DFT results

(100)-oriented monoclinic CaMgH<sub>4</sub> surface (P2<sub>1</sub>/m), 17.3 Å thick | DFT (PBE) | calculated bandgap 2.52 eV
r-BN (R3m), nanosheet, 4-layer | HSE06@PBE | calculated bandgap 5.36 eV; vs measured: BN (R3m): optical gap = 6.15 eV (film, 1 layer, 4 K, deep-UV reflectance contrast)
zinc-blende ZnS (F-43m) | HSE06@PBE | calculated bandgap 3.40 eV; vs measured: band gap = 3.7 eV (zincblende, 300 K)
trigonal GaAlN<sub>2</sub> (P3m1) | PBE0@PBE | calculated bandgap 4.54 eV
beta-Y2Si2O7 (C2/m), (110) surface, 16.1 Å film | HSE06@PBE | calculated bandgap 5.97 eV
Ga2AlSb3 (Imm2), (010) surface, 6.5 Å film | DFT (PBEsol) | calculated bandgap 0.00 eV
(11-20)-oriented hexagonal LaHg<sub>2</sub> surface (P6/mmm), 12.5 Å thick | DFT-LDA | calculated bandgap 0.00 eV
(010)-oriented orthorhombic Pt<sub>2</sub>GeSi surface (Pmc2<sub>1</sub>), 6.0 Å thick | DFT-LDA | calculated bandgap 0.00 eV